Simulation summary

When TaCoOsGe (space group F-43m) is calculated with r²SCAN, the incompressibility is 246 GPa.

When PdAg2Ga6 (space group No. 164) is calculated with r²SCAN, the incompressibility is 73 GPa.

We ran r2SCAN+U on Y2VO4(PO4) (space group No. 119) and found that its incompressibility is 142 GPa.

We ran r²SCAN on Na2TaWO6 (space group No. 139) and found that its incompressibility is 221 GPa.

When MoPt2Zn (space group No. 123) (ISPIN = 1) is calculated with r²SCAN, the incompressibility is 237 GPa.

We ran r2SCAN+rVV10 on Hg2GeO4 (space group No. 70) and found that its incompressibility is 80 GPa.

We ran r2SCAN+U on CoAs2O6 (space group No. 162) and found that its incompressibility is 169 GPa.

When Sc4ZrTl3 (space group No. 140) is calculated with r²SCAN, the incompressibility is 78 GPa.

Experiment gives CrH (P63/mmc) a bulk modulus of 248 GPa (298 K, DAC XRD compression). When hexagonal CrH is calculated with GGA-PBE, the incompressibility is 249 GPa.

We ran r²SCAN on Lu2PaS4 (space group No. 10) (ISPIN = 1) and found that its incompressibility is 79 GPa.

We ran r²SCAN on VNi2Be3 (space group No. 191) and found that its incompressibility is 184 GPa.

When P3N5 (Imm2) is measured, the bulk modulus is 130.3 GPa (powder, high-pressure XRD). When γ-P3N5 (space group Imm2) is calculated with r²SCAN, the incompressibility is 146 GPa.

When LaTi2PtAl5 (space group I4mm) is calculated with r²SCAN, the incompressibility is 108 GPa.

When Li6UO6 (space group No. 166) is calculated with r²SCAN, the incompressibility is 84 GPa.

When CaNi5 (space group No. 191) is calculated with r²SCAN, the incompressibility is 140 GPa.

When YNbO4 (space group P2/c) is calculated with r²SCAN, the incompressibility is 162 GPa.